Si2B3ON5 (Cm) by DD-r2SCANH → calculated bandgap energy 7.1 eV
Cu3Zr5Te12 (P-3m1) by r²SCAN → total magnetic moment per atom 0.0 μ_B/atom
Cs2AgI5 (Pm) by r2SCAN+rVV10 → volume 44 A^3/atom
Ti4C3N (Cmmm) by r²SCAN → crystal density 5.04 g cm⁻³, formation energy with respect to competing phases 0 meV per atom, cohesion energy 7.05 eV per atom, N(EF) 0.21 per eV per atom
CsYTe2 (R-3m) by r2SCAN+rVV10 → volume 39 A^3/atom
TiIrBi (F-43m) by r2SCAN+D4 → electron DOS mass 0.60 m0, smallest vertical gap to the next band up among states near the conduction band edge 0.39 eV, lightest principal electron mass 0.53 m0, heaviest principal electron mass 0.53 m0, CB to CB+1 separation ΔE at the CBM k-point 1.11 eV, m*_DOS,h 2.75 m0
LaCu2N2 (I-4m2), no spin by r²SCAN → volume 15 A^3/atom
Au2Pb (Fd-3m) by r²SCAN → volume 22 A^3/atom; vs expt.: volume = 20.75 Å³/atom (diffraction)
NaMgCoH6 (P3m1) by r²SCAN → crystal density 1.64 g cm⁻³, cohesion energy 2.60 eV per atom
MgMoO4·H2O (P-1) by r²SCAN → formation energy from the elements -2.0 eV per atom
BaMgBiCl (P4/nmm) by HSE06 → calculated Eg^dir 1.59 eV
SrMg2Sb2 (P-3m1) by r2SCAN+rVV10 → mean effective mass m* of the heavier charge carrier 0.49 m0